DFT results

1. α′-Ag3In (Pm-3m), at 5 GPa: DFT-PBEsol mean atomic volume 17.0 Å³ per atom [measured: Ag3In (Pm-3m) at ambient pressure: volume 17.79 Å³/atom (diffraction)]
2. cubic NaLi2Sb (Fm-3m): DFT-PBEsol mean atomic volume 19.4 Å³ per atom
3. RuOsAl2 (P4/mmm): PET-OMAD-S (machine-learned potential) mean atomic volume 13.3 Å³ per atom
4. delafossite CuInO2: DFT-PBE mean atomic volume 14.2 Å³ per atom [measured: volume 13.60 Å³/atom (diffraction)]
5. rock salt ScSe (Fm-3m): DFT-PBEsol mean atomic volume 19.7 Å³ per atom [measured: volume 20.09 Å³/atom (diffraction)]
6. Heusler HfPd2In: DFT-PBEsol mean atomic volume 17.2 Å³ per atom
7. trigonal ZrTaCN (P3m1): PET-OMat-S (machine-learned potential) mean atomic volume 11.7 Å³ per atom
8. tetragonal ordered AlSb0.5As0.5 (P-4m2): DFT-PBEsol mean atomic volume 26.0 Å³ per atom
9. ZnO, +3.6% biaxial strain in the (0001) plane: rigid-ion Morse (force field) mean atomic volume 11.5 Å³ per atom [measured: unstrained ZnO (P63mc): volume 11.90 Å³/atom (293 K, diffraction)]
10. stishovite (SiO2) (P42/mnm), -3.6% uniaxial strain along [110]: PET-OMAD-S (machine-learned potential) mean atomic volume 7.6 Å³ per atom [measured: unstrained SiO2 (P42/mnm): volume 7.76 Å³/atom (diffraction)]
11. hexagonal LiPd (P-6m2): PET-MAD-S 1.6 (machine-learned potential) mean atomic volume 13.8 Å³ per atom [measured: volume 13.85 Å³/atom (diffraction)]
12. otavite (CdCO3): DFT-PBEsol mean atomic volume 11.5 Å³ per atom [measured: volume 11.39 Å³/atom (diffraction)]